First-principles data

Formula  Space group  Theory  Remark  Highest phonon wavenumber at q = 0 (without LO–TO splitting) [cm^-1]  measured
Sr3CaCoO6  R-3c  r2SCAN+U  without LO-TO splitting  551  -
β-diarsenic tritelluride  R-3m, rhombohedral  r2SCAN+rVV10  without LO-TO splitting  206  highest zone-centre phonon 198.3 cm⁻¹ (powder, 295 K, Raman scattering)